Calculated properties

Ga₄CuNi₃Ca₂ (No. 115), neutral missing nickel atom (v_Ni) (4-fold site), 30-atom cell, from the pure elements by r2SCAN+rVV10 => formation energy 0.62 eV
GaCuMg₆O₈ (No. 123), neutral missing oxygen atom (v_O) (next to 2 Cu and 4 Mg), 32-atom cell by DFT (r2SCAN) => mean outward shift of the defect site's first shell of neighbours -0.174 Å, largest shift of a host atom 0.818 Å
CoRuCaAs₂ (No. 119) by hybrid DFT (HSE06) (remark: doubtful: it includes the strain energy of another functional's geometry) => formation energy -0.60 eV/atom
In₂Ni₂Ca(100) surface (No. 139), 6.5 Å film by DFT (PBEsol) => work function 4.11 eV
ordered In₂S₁.₅Se₁.₅ (No. 6), sheet, 1 layer by r2SCAN+D3(BJ) => hole mass (harmonic mean over directions) 0.436 m_e
In₇Y (No. 225), neutral indium-on-yttrium antisite defect (In_Y), 32-atom cell, Y-rich by hybrid DFT (HSE06) (remark: doubtful: it includes the strain energy of another functional's geometry) => formation energy 2.45 eV
SrMnPdAs2 (I-4m2), (100) surface, 6.2 Å film by DFT (PBEsol) => density of states within about 0.2 eV of the Fermi level 0.625 states/eV per atom, spin polarisation near the Fermi level -28.03 %, largest spin moment on one atom 2.940 μB
SnCoMn₂ (No. 216), molybdenum replacing manganese (Mo_Mn) (next to 4 Co and 4 Mn), 1 in 16 by AM05 (remark: doubtful: the cells may be in different spin or electronic states, so their differences needn't come from the stated change) => density of states within about 0.4 eV of the Fermi level 0.907 states/eV per atom, spin polarisation near the Fermi level 35.26 %, net spin moment of the cell 23.23 μB, largest spin moment on one atom 3.047 μB
AgZr₂S₄ (No. 141), tantalum replacing zirconium (Ta_Zr), 1 in 8 by AM05 => density of states within about 0.4 eV of the Fermi level 0.358 states/eV per atom
Zn₅Mg₂O₇ (No. 12), aluminum replacing zinc (Al_Zn) (site 1 of 3), 1 in 15 by optB88-vdW (remark: doubtful: it includes the strain energy of another functional's geometry) => substitution energy -1.92 eV
Ga₄Ir₂Fe (No. 12) by hybrid DFT (HSE06) => magnetic moment 0.38 μB/atom
Sn₅Ag (No. 69), neutral missing tin atom (v_Sn) (site 2 of 3), 24-atom cell by DFT (PBEsol) => density of states within about 0.4 eV of the Fermi level 0.457 states/eV per atom
Zn₃Zr₂Sc (No. 123) by DFT (PBEsol) => formation energy -0.32 eV/atom
AlTi₈(001) surface (No. 139), 3.9 Å film by DFT (r2SCAN) => density of states within about 0.2 eV of the Fermi level 1.105 states/eV per atom
copper selenophosphate (Cu₃PSe₄) (No. 31), manganese replacing copper (Mn_Cu) (site 2 of 2), 1 in 12 by hybrid DFT (HSE06) (remark: doubtful: the result may owe much to the strain of another method's geometry) => calculated widest gap near the Fermi level 0.495 eV, calculated gap between filled and empty levels 0.495 eV [measured: undoped Cu3PSe4 (Pmn21): band gap 1.35 eV (optical band gap)]
Bi₂Si₂O₇ (No. 12) by SevenNet-0+D3(BJ) (machine-learned potential) => lowest optical phonon at the zone centre (negative if imaginary) 52.38 cm⁻¹